1. Ti4Co3IrAs4 (P-43m, cubic): SevenNet-l3i5+D3(BJ) (machine-learned potential) cell volume per atom 15 Å^3/atom
2. ordered Cs0.25Rb0.75F2 (Immm, orthorhombic): PET-MAD-S 1.6 (machine-learned potential) cell volume per atom 20 Å^3/atom
3. ordered Sr3Si0.25Ge0.75O (Pm, monoclinic): r²SCAN cell volume per atom 26 Å^3/atom
4. V10Mn (C2/m, monoclinic): r2SCAN+rVV10 cell volume per atom 13 Å^3/atom
5. FeOsIn6 (Pmn21): GGA-PBEsol cell volume per atom 21 Å^3/atom
6. NbSn2Te3SSe2 (Cm, monoclinic): rVV10 cell volume per atom 30 Å^3/atom
7. Sr4Pt2Pd (R-3m): PET-OMat-S (machine-learned potential) cell volume per atom 29 Å^3/atom
8. Mn4FeNi3Ge4 (Imm2, orthorhombic): GGA-PBEsol cell volume per atom 12 Å^3/atom
9. Au2CuAg5 (I4/mmm, tetragonal): r²SCAN cell volume per atom 17 Å^3/atom
10. Zn3Cd3S2SeTe3 (Cm, monoclinic): HSE cell volume per atom 28 Å^3/atom
11. Na4In3RhSe8 (R-3m): HSE cell volume per atom 23 Å^3/atom
12. Ca2Sc3InO8 (Cm, monoclinic): PBE0-1/3 cell volume per atom 12 Å^3/atom
13. RuC2 (Pmmn): HSE cell volume per atom 9 Å^3/atom
14. RuAg6IrPd (Imm2, orthorhombic): GGA-PBEsol cell volume per atom 16 Å^3/atom
15. LaY2Sc2 (P4/mbm): GGA-PBEsol cell volume per atom 29 Å^3/atom
16. Zr3Co3Zn2Hg (Amm2, orthorhombic): MACE-MPA-0 (machine-learned potential) cell volume per atom 16 Å^3/atom
17. Zr4C2NO (Cmmm, orthorhombic): r²SCAN cell volume per atom 13 Å^3/atom
18. PdAl (Pnma, orthorhombic): PET-OMat-S (machine-learned potential) cell volume per atom 16 Å^3/atom
19. rock-salt HgTe (Fm-3m): OFR2 cell volume per atom 27 Å^3/atom; vs lab value: HgTe (F-43m): volume 34.01 Å³/atom (diffraction)
20. Ta3V2S8 (C2/m, monoclinic): r²SCAN cell volume per atom 18 Å^3/atom
21. Ir2RhSn4 (P1, triclinic): r²SCAN cell volume per atom 20 Å^3/atom
22. In3N2P (Imm2, orthorhombic): MACE-MPA-0 (machine-learned potential) cell volume per atom 19 Å^3/atom
23. ordered BeGeP0.5SbAs0.5 (P1, triclinic): r²SCAN cell volume per atom 22 Å^3/atom
24. Mg4Ag2InGaS8 (Amm2): AM05 cell volume per atom 23 Å^3/atom